Calculated properties

Crystal  Space group  System  Functional  Remark  Result  experiment
Sc2W2BC2  P1  -  SevenNet-0 (machine-learned potential)  without LO-TO splitting  highest-frequency Γ mode without LO–TO splitting 619 cm^-1  -
Cs2LiLuI6  P4/mmm  ordered P4/mmm structure with 33% unlike-atom pairs  GGA-PBEsol  -  V/N 41.9 Å³ per atom  -
ZrGe2  P6222  -  GGA-PBEsol  -  V/N 17.7 Å³ per atom  ZrGe2 (Cmcm): volume = 17.78 Å³/atom (diffraction)
Si2C3  R3m  6 GPa  r2SCAN meta-GGA  doubtful: the cells may differ in a second way, such as a distortion that only some of them made, so their differences needn't come from the stated change  density of electronic states g(E) within roughly 0.2 eV on either side of the Fermi level 0.052 states/eV per atom  -
SiIBr2  C2/m  on the lattice of GeIBr2  TASK  -  mh* (harmonic average over directions) 1.929 m0  -
Ti2Nb2CoAl7  Imm2  -  PBEsol+DMFT  -  maximum PM-phase persistent d-shell moment 0.511 μ_B; maximum equal-time d-shell moment 1.719 μ_B; mass enhancement factor 1.358  -
CTe2  Pbcn  -  HSE06 hybrid DFT  -  calculated bandgap energy 1.29 eV  -
Fe3Ni7  C2/m  (001) biaxial strain, ε = +4.5%  r2SCAN meta-GGA  -  maximum distance from Fe to its first-shell neighbors 2.747 Å; out-of-plane strain ε⊥ for the (001) orientation -3.212 %  -
SrCu2O2  I41/amd  (100) biaxial strain, ε = -1.5%  r2SCAN meta-GGA  -  c-axis lattice parameter 9.695 Å; density ρ 5.667 g/cm³; average nearest-neighbor distance 1.946 Å; d_min(O–first shell) 1.827 Å; maximum distance from O to its first-shell neighbors 1.837 Å; out-of-plane strain ε⊥ for the (100) orientation 1.676 %  unstrained SrCu2O2 (I41/amd): a = 5.469, c = 9.826 Å (powder), density = 5.51 g/cm³ (single crystal, direct density measurement)
V5Se4  I4/m  -  GGA-PBEsol  -  density of electronic states g(E) within roughly 0.2 eV on either side of the Fermi level 0.696 states/eV per atom  -
Ga2AlN2P  Imm2  (010) biaxial strain, ε = -0.5%  HSE06 hybrid DFT  -  calculated bandgap energy 1.13 eV  -
AlB2-type TaB2  P6/mmm  uniaxially strained by +2.4% along [11-20]  MS2  -  density of electronic states g(E) within roughly 0.2 eV on either side of the Fermi level 0.328 states/eV per atom; ⟨vF⟩ 8.841 10⁵ m/s; strain energy Es 8.603 meV per atom; σ_uniaxial (tensile > 0) 12.10 GPa  -
NbMo11  Immm  -  r2SCAN meta-GGA  -  density ρ 10.02 g/cm³; average nearest-neighbor distance 2.723 Å; unit-cell parameter a 4.476 Å; lattice parameter b 6.326 Å; c-axis lattice parameter 13.44 Å; average of the 8 shortest interatomic distances from the Nb site 2.754 Å  -
Co3FePdNi3  P4mm  -  MACE-MPA-0 (machine-learned potential)  -  Voigt–Reuss–Hill shear modulus 102.5 GPa; aggregate Young's modulus Y (VRH) 262.4 GPa; single-crystal elastic constant C11 344.8 GPa; single-crystal elastic constant C12 89.09 GPa; single-crystal elastic constant C13 155.8 GPa; single-crystal elastic constant C33 301.4 GPa  -
ScBiO4  Cmmm  +0.5% biaxial strain in the (010) plane  evGW0@r2SCAN  -  calculated bandgap energy 1.97 eV  -
demicheleite-(Cl) (BiSCl)  Pnma  -  r2SCAN+D4  -  mh* (harmonic average over directions) 0.818 m0  -